Simulation summary

mBEEF predicts that Zr4TiO5 (C2/m) has a density of states within about 0.2 eV of the Fermi level of 0.193 states/eV per atom.
evGW0@r2SCAN gives ordered Cs2Na0.5Li0.5BP2 (Cm, No. 8) a theoretical smallest direct gap of 3.430 eV and a median energy of the optical transitions of 6.155 eV.
SevenNet-0+D3(BJ) (machine-learned potential) gives CuAgSbO3 (Pc, No. 7) a bulk modulus of 68 GPa.
PBEsol predicts that Zr2FeN (P6_3/mmc, No. 194) has a formation energy of -0.9 eV per atom.
PBEsol gives K4Ag3AuZr2S8 (C2, No. 5) (uniaxially strained by +0.8% along [001]) (remark: doubtful) a hole mass (harmonic mean over directions) of 0.763 m_e.
r2SCAN+D3(BJ) predicts that ordered CuZn0.5Cd0.5GaS3 (P1, No. 1) (-2.4% biaxial strain parallel to (001)) has a hole mass (harmonic mean over directions) of 0.548 m_e, an energy relative to the unstrained cell of 11.39 meV/atom and a mean in-plane stress, positive in tension of -3.965 GPa.
HSE06+D3 predicts that C4H10N2O2 (Pnma, No. 62) (+1.6% biaxial strain parallel to (100)) has a volume of 10 Å³ per atom. In the lab, unstrained C4H10N2O2 (Pnma) shows a volume of 10.03 Å³/atom (293 K, diffraction).
PBEsol gives Ti3Ni4Ge2Si2 (Immm) (-2% biaxial strain in the (001) plane) a density of states within about 0.4 eV of the Fermi level of 0.559 states/eV per atom, an energy relative to the unstrained cell of 13.99 meV/atom and a mean in-plane stress, positive in tension of -8.091 GPa.
SOGGA11 gives BaPtGe3 (I4mm, No. 107) a formation energy of -0.8 eV per atom.
HSE12 predicts that alpha-germanium monotelluride (+4.5% shear deformation between [1-100] and [11-20]) has a theoretical band gap of 0.4 eV. Measurements on unstrained GeTe (R3m) find an optical gap of 0.8 eV (crystalline, approximate absorption edge, probably Burstein-shifted above the true gap).
MACE-MPA-0 (machine-learned potential) gives L10 PdHg (+4.5% shear deformation between [100] and [001]) (remark: without LO-TO splitting) a highest zone-center phonon of 149 cm⁻¹.
PBEsol predicts that Sr2CoPd3Ge4 (P-4m2, No. 115) has a density of states within about 0.2 eV of the Fermi level of 0.540 states/eV per atom, a spin polarisation near the Fermi level of -4.46 % and a largest spin moment on one atom of 0.835 μB.
r2SCAN gives Ag3In2 (Fddd, No. 70) a volume of 20 Å³ per atom.
PBEsol gives cadmium diarsenide (CdAs2) (Pna2_1, No. 33) (remark: doubtful) a hole mass (harmonic mean over directions) of 0.392 m_e. As measured, CdAs2 (I4122) has a hole mass of 0.094 m_e (along c, cyclotron resonance).
HSE06 predicts that TaWIr3Co3 (Amm2) (at 5 GPa) has a theoretical band gap of 0.0 eV.
PBEsol gives Al5PAs3Sb (Imm2) (remark: doubtful) an electron effective mass of 0.35 electron masses.